Simulation summary

crystal & symmetry & system & functional & remark & result & experimental value \\
\hline
ScPb2SbO6 & P4/mmm & -1% uniaxial strain along [110] & optB88-vdW & - & theoretical min. direct gap 2.199 eV & - \\
Ru3Rh & P-6m2 & - & DFT (PBEsol) & - & ρ$_{calc}$ 12.61 g/cm^3; average nearest-neighbor distance ⟨d$_{NN}$⟩ 2.621 Å; a-axis lattice constant 2.690 Å; unit-cell parameter c 8.531 Å; mean distance d$_{avg}$ of the 12 nearest atoms from the Rh site 2.682 Å & - \\
SiBr$_{4}$ & P$\bar{4}$3m & - & DFT-LDA & - & average volume per atom 31 Å^3/atom & SiBr4 (P21/c): volume 33.91 Å³/atom (147 K, diffraction) \\
Si5Ge3 & P-43m & +1.2% biaxial strain in the (111) plane & Tersoff (force field) & - & E(ε) − E(0) 3.768 meV atom⁻¹; mean biaxial stress (tension positive) 2.360 GPa & - \\
Al$_{4}$Hf$_{3}$C$_{6}$ & R$\bar{3}$m & -0.75% biaxial strain in the (0001) plane & DFT (PBEsol) & - & average volume per atom 12 Å^3/atom & - \\
Ga$_{3}$Te$_{2}$S & P$\bar{3}$m1 & P-3m1 order with 17% unlike pairs & r2SCAN meta-GGA & - & E$_{f}$ -0.3 eV per atom & - \\
BaPbF$_{4}$ & P4/nmm & - & rev-vdW-DF2 & - & electron effective mass 0.61 m₀ & - \\
SnSe$_{2}$ & - & two-dimensional (2D) nanosheet, +1.2% uniaxial strain in its plane, at right angles to a shortest lattice vector & HSE06@PBE & - & theoretical bandgap 1.3 eV & - \\
lonsdaleite (C) & P6$_{3}$/mmc & at 8 GPa & DFT (PBEsol) & - & average volume per atom 6 Å^3/atom & C (P63/mmc) at ambient pressure: volume 5.66 Å³/atom (diffraction) \\
SnPt$_{3}$S$_{2}$Se$_{6}$ & - & two-dimensional (2D) nanosheet, +0.8% uniaxial strain along a shortest lattice vector & DFT (PBE) & - & a-axis lattice constant 3.758 Å; b lattice parameter 12.85 Å; average nearest-neighbor distance ⟨d$_{NN}$⟩ 2.492 Å; thickness excluding van der Waals radii 3.099 Å; shortest Se nearest-neighbour distance 2.525 Å; distance from selenium to the furthest atom in its first coordination sphere 2.727 Å & - \\
Ru$_{4}$PtCu$_{4}$Al$_{3}$ & Cm & -1% biaxial strain in the (001) plane & DFT (PBE) & - & density of electronic states g(E) within roughly 0.4 eV on either side of the Fermi level 0.806 states/eV per atom; spin polarization P close to the Fermi level -2.84 %; maximum spin magnetic moment on a single atom 0.263 μ_B; E(ε) − E(0) 2.133 meV atom⁻¹; mean biaxial stress (tension positive) -2.613 GPa & - \\
beta-quartz SiO$_{2}$ & - & +1.2% shear strain between [0001] and [11-20] & vdW-DF2 & doubtful & orientationally averaged effective hole mass (harmonic average) 2.463 m₀ & - \\
MgIr$_{2}$O$_{4}$ & Fd$\bar{3}$m & +1% biaxial strain in the (001) plane & HSE06@PBE & - & theoretical min. direct gap 2.653 eV & - \\
Pb$_{2}$MgS$_{3}$ & P$\bar{3}$m1 & - & PET-MAD-S 1.6 (machine-learned potential) & - & c$_{44}$ 44.39 GPa & - \\
Hf$_{5}$ZrCN$_{5}$ & Cm & -0.8% uniaxial strain along [001] & r2SCAN meta-GGA & - & density of electronic states g(E) within roughly 0.4 eV on either side of the Fermi level 0.273 states/eV per atom; E(ε) − E(0) 0.901 meV atom⁻¹; σ (uniaxial, tension positive) -3.192 GPa & - \\
NbWMo$_{2}$S$_{8}$ & Cm & +1.2% uniaxial strain along [010] & PBE+D3(BJ) & - & E(ε) − E(0) 1.346 meV atom⁻¹; σ (uniaxial, tension positive) 2.367 GPa & - \\
MoSiC$_{2}$ & R3m & - & PET-MAD-S 1.6 (machine-learned potential) & without LO-TO splitting & highest-frequency Γ mode without LO–TO splitting 766 cm-1 & - \\
rock salt SrS & - & - & PET-MAD-S 1.6+D3(BJ) (machine-learned potential) & - & average volume per atom 27 Å^3/atom & volume 27.14 Å³/atom (diffraction) \\
GeSi$_{5}$N$_{8}$ & R$\bar{3}$m & +2.4% biaxial strain in the (0001) plane, other dimensions held & HSE06@PBE & - & theoretical min. direct gap 3.268 eV & - \\
BiSbS$_{3}$ & R3m & - & r2SCAN+D3(BJ) & without LO-TO splitting & highest-frequency Γ mode without LO–TO splitting 282 cm-1 & - \\
MnP & P6$_{3}$/mmc & on the lattice of MnAs & DFT (PBE) & - & net magnetic moment μ 1.4 Bohr magnetons per atom & unstrained MnP (Pnma): saturation moment per atom 0.645 μB (0 K) \\
Sn & Immm & at 1 GPa & DFT (PBE) & - & bulk modulus 52 GPa & Sn (β, I41/amd) at ambient pressure: bulk modulus 58.2 GPa (293 K) \\
TiSi$_{2}$O$_{6}$ & C2 & -1% uniaxial strain along [010] & MACE-MPA-0 (machine-learned potential) & - & E(ε) − E(0) 0.313 meV atom⁻¹; σ (uniaxial, tension positive) -0.654 GPa & - \\
Ga$_{3}$AlN$_{4}$ & Cm & - & HSE06@PBE & - & theoretical min. direct gap 3.490 eV & Ga3AlN4 (alloy, P63mc): band gap 3.95 eV (film, 106 nm, 300 K, spectroscopic ellipsometry) \\